Compound, Symmetry, System, Functional, Calculated band gap [eV], measured
Ti2PdAu, "Pmm2, no. 25", -, rSCAN, 0.00, -
ordered NaAgSe0.5Te0.25S0.25, "I4mm, no. 107", +1.6% axial strain in the [100] direction, HSE06@PBE, 1.14, -
Ta3NbO10, Pm, "+1.5% uniaxial strain along [001], other dimensions held", DFT (PBE), 1.92, -
HfZrSe4, P21/m, -, optB88-vdW, 0.66, -
4H-zinc monosulfide, "P63mc, no. 186", -, revPBE, 2.15, band gap 3.85 eV (4H)
N-phase sodium metaniobate, -, +0.75% axial strain in the [0001] direction, HSE06@PBE, 4.74, unstrained NaNbO3 (Pbcm): band gap 3.4 eV (approximate typical value)
Mo3S5Te, -, "free-standing 2D crystal, in-plane εxx = εyy = +0.5%", DFT (PBE), 1.45, -
Cd2SSe, Pmc21, -, DFT (PBEsol), 0.76, -
ordered Hf0.5Zr0.5O2, "P-4m2, no. 115", -, B3LYP, 6.20, -
ordered InTe0.5S0.5, "Pmn21, no. 31", -, DFT (PBEsol), 1.05, -
ordered W0.5Mo0.5Si2, "P2, no. 3", under biaxial strain of +1.6% in the (010) plane, HSE03, 0.29, -
wurtzite Si0.5Ge0.5, -, -, HSE06@PBE, 0.97, "Si0.5Ge0.5 (alloy, amorphous): optical gap 1.45 eV (film, hydrogenated a-Si,Ge:H, about 50 at.% Ge, glow discharge, Tauc plot)"
TaVS5, Pm, at 6 GPa, r2SCAN meta-GGA, 0.00, -
dicesium trisulfide, "Cmc21, no. 36", +2% biaxial (010) strain at constant perpendicular cell length, DFT-LDA, 1.19, -
SnSb2Te4, -, free-standing 2D crystal, DFT (PBEsol), 0.56, -
elemental gallium, "Cmcm, no. 63", -, r2SCAN meta-GGA, 0.00, "Ga (Cmce): band gap 0 eV (a metal, no gap)"